Sr₂SnS₄ in Ama2 by r²SCAN+rVV10 -> volume 26.7 Å³/atom; vs experiment: volume = 26.61 Å³/atom (diffraction)
BaVMoO₆ in C2 by DFT-HSE06 -> electronic permittivity 4.39, refractive index 2.10, birefringence 0.413, reflectance below the gap 0.125, electronic polarisability 16.6 Å³ per formula unit
henmilite (Ca₂Cu[B(OH)₄]₂(OH)₄) by DFT-r2SCAN -> net moment 0.00 μB/atom
indium orthophosphate in Pnma, temperature: 300 K by DFT-r2SCAN -> lattice thermal conductivity within one 100 nm grain (a) 3.0 W/(m K), lattice thermal conductivity within one 100 nm grain (b) 3.1 W/(m K), lattice thermal conductivity within one 100 nm grain (c) 2.5 W/(m K)
LiCa₃RuO₆ in R3̄c, temperature: 300 K by DFT-r2SCAN -> frequency below which heat is carried (50%) 70 cm-1, frequency below which heat is carried (90%) 214 cm-1
rock-salt yttrium(III) nitride, holes by PBEsol on HSE06 bands with spin–orbit coupling -> highest phonon energy 71 meV
MgZrRhAl in F4̄3m by DFT-r2SCAN -> elastic constant (C11) 176 GPa, elastic constant (C12) 112 GPa, elastic constant (C44) 91.5 GPa
GaSnF₄ in C2/m, conduction-band electrons by r²SCAN with spin–orbit coupling -> Seebeck coefficient at 900 K (doping 1e+18 per cm³) -715 μV/K, Seebeck coefficient at 900 K (doping 1e+19 per cm³) -517 μV/K, Seebeck coefficient at 900 K (doping 1e+20 per cm³) -321 μV/K, Seebeck coefficient at 900 K (doping 1e+21 per cm³) -139 μV/K
La₂ScInO₆ in P2₁/c, conduction-band electrons by HSE06 with spin–orbit coupling -> Seebeck coefficient at 600 K (doping 1e+18 per cm³) -579 μV/K, Seebeck coefficient at 600 K (doping 1e+19 per cm³) -384 μV/K, Seebeck coefficient at 600 K (doping 1e+20 per cm³) -209 μV/K, Seebeck coefficient at 600 K (doping 1e+21 per cm³) -84 μV/K
InAl₄Sb₅ in Imm2 by r²SCAN+rVV10 and r²SCAN -> elastic constant (C11) 100 GPa, elastic constant (C12) 23.2 GPa, elastic constant (C13) 40.9 GPa, elastic constant (C22) 101 GPa, elastic constant (C23) 41.1 GPa, elastic constant (C33) 82.1 GPa
Rb₅Li₆B₁₁O₂₂ in C2 by DFT-r2SCAN -> refractive indices for light polarised (along b) 1.526, refractive indices for light polarised (at θ = 56° from z and φ = 180° from x) 1.536, refractive indices for light polarised (at θ = 34° from z and φ = 0° from x) 1.559
Ag3SF in R3 by HSE06 with spin–orbit coupling -> undoped carriers of each sign (900 K) 1.4e+16 per cm³